1. HfZr3O [Pm-3m], (310) surface: r²SCAN+rVV10 surface formation energy 2.18 J m⁻²
2. palladium ditelluride [P3̄m1, trigonal]: vdW-DF-cx ρ_calc 8.29 g/cm3, ΔE vs. competing phases -47 meV atom⁻¹, electronic DOS g(E_F) 0.49 per eV per atom; vs experimental value: density 8.3 g/cm³ (Cd(OH)2 (C6) type, single crystal, X-ray density)
3. ordered Ba₁.₅Ca₀.₅Ge [P2₁/m, monoclinic]: r²SCAN+rVV10 magnetic moment per atom 0.00 Bohr magnetons per atom
4. Nd₃GaO₆ [Cmc2₁, orthorhombic]: DFT-r2SCAN (remark: 4f moments left out) magnetic moment per atom 0.00 Bohr magnetons per atom
5. Pd₂AgAl (211) [Fm3̄m, cubic]: DFT-r2SCAN work function Φ 4.47 eV
6. Hg₃Cd₈NbSe₁₂ [P1, triclinic]: r²SCAN+rVV10 ΔE_f -0.53 eV/atom
7. C2/c clinoferrosilite (ferrous metasilicate): r²SCAN+U shear modulus of elasticity 40 GPa, Young's modulus of elasticity 103 GPa; vs experimental value: FeSiO3 (Pbca): shear modulus 52 GPa (295 K, Voigt-Reuss-Hill average of measured elastic constants)
8. CsPt [P6₃/mmc, hexagonal]: DFT-r2SCAN volume per atom 36.8 Å³ per atom
9. PdAuIn₂ [P3̄m1, trigonal]: RPBE (remark: on (10−10)) double-layer capacitance (RPBE) 20.4 μF/cm², RPBE potential of zero charge U_PZC -0.93 V
10. delafossite LaCuO₂: DFT-r2SCAN self-trapped electron level depth 2.02 eV, energy gain on self-trapping of an excess electron 0.28 eV, energy level below the CBM of an electron self-trapped on Cu 2.02 eV
11. Sr₂CaAlO₄F (101) [Ima2, orthorhombic]: DFT-r2SCAN surface formation energy 1.00 J m⁻²
12. lithium hexafluorotitanate [P4₂/mnm, tetragonal]: r²SCAN+rVV10 shear modulus of elasticity 33 GPa, Young's modulus of elasticity 85 GPa
13. Pt3Si [C2/m], interstitial B: DFT-r2SCAN E_bind (single B interstitial) -0.83 eV, relaxation volume of one B interstitial 13.1 Å³, net cell magnetic moment change ΔM for one added B atom 0.00 Bohr magnetons
14. Pt₄Cu₃Sn [I4/mmm, tetragonal]: DFT-r2SCAN volume per atom 14.5 Å³ per atom
15. AgHg₂GaS₄ (001) [I4̄2m, tetragonal]: r²SCAN+rVV10 ionization potential 5.70 eV
16. MgIn2GeN4 [I-42m]: evGW0 from r²SCAN E_g^dir (evGW₀) 2.19 eV
17. ZrTiIr [Imma, orthorhombic]: DFT-r2SCAN ΔE_f -0.84 eV/atom
18. Cu₃In [P6₃/mmc, hexagonal]: DFT-r2SCAN magnetic moment per atom 0.00 Bohr magnetons per atom
19. LaCu₄Zn₂ [Pnma, orthorhombic]: r²SCAN+rVV10 bulk modulus K 103 GPa
20. Sc₄Ni₃Ir [Pmmm, orthorhombic]: DFT-r2SCAN ρ_calc 7.16 g/cm3, ΔE vs. competing phases 9 meV atom⁻¹, crystal binding energy relative to isolated atoms 5.29 eV/atom, electronic DOS g(E_F) 0.59 per eV per atom
21. KIrS₂ [R3̄m, rhombohedral]: r²SCANh calculated smallest valence-to-conduction band separation at the same k-point 2.35 eV, calculated band gap in the presence of spin-orbit coupling 2.21 eV, ρ_calc 6.17 g/cm3, ΔE vs. competing phases -68 meV atom⁻¹
22. YAl₃O₆ [C2/c, monoclinic]: DFT-r2SCAN ΔE_f -3.45 eV/atom
23. Ca₃Ni₄Ga₄ [I4̄3m, cubic]: DFT-r2SCAN shear modulus of elasticity 41 GPa, Young's modulus of elasticity 107 GPa
24. H-type La2Si2O7 [P-1]: DFT-r2SCAN volume per atom 13.2 Å³ per atom; vs experimental value: volume 13.17 Å³/atom (diffraction)
25. Cu₂ZnSiTe₂Se₂ [C2, monoclinic]: derived from a search for surface states (r²SCAN+rVV10) (remark: a learned potential puts a cut that couldn't be used 0.07 J/m² lower) semi-local surface gap normalised to the bulk value, E_g,surf/E_g,bulk 0.00 %
26. CsCl-type OsAl: r²SCAN+rVV10 ΔE_f -0.42 eV/atom; vs experimental value: formation enthalpy -77 kJ/mol, or -0.399 eV/atom (powder, direct synthesis calorimetry)
27. Zr₄PS₅ [C2/m, monoclinic]: DFT-r2SCAN volume per atom 21.2 Å³ per atom
28. Ba₃As₄ [Fdd2, orthorhombic]: DFT-HSE06 calculated smallest valence-to-conduction band separation at the same k-point 1.01 eV, calculated band gap in the presence of spin-orbit coupling 1.00 eV
29. Bi7FeAl8(BO3)16 [C2], (010) surface: DFT-r2SCAN (remark: may be polar) surface formation energy 0.93 J m⁻²
30. Ru₂Ge [Pnma, orthorhombic]: DFT-r2SCAN volume per atom 13.8 Å³ per atom
31. TiMoTc (010) [Cmcm, orthorhombic]: r²SCAN+rVV10 work function Φ 4.73 eV
32. bismuth oxysulfide [Pnnm, orthorhombic], Clᵢ: a hydrogen-like model (on r²SCAN's band mass) (remark: a hydrogen-like estimate) donor energy level below the bottom of the conduction band 0.00 eV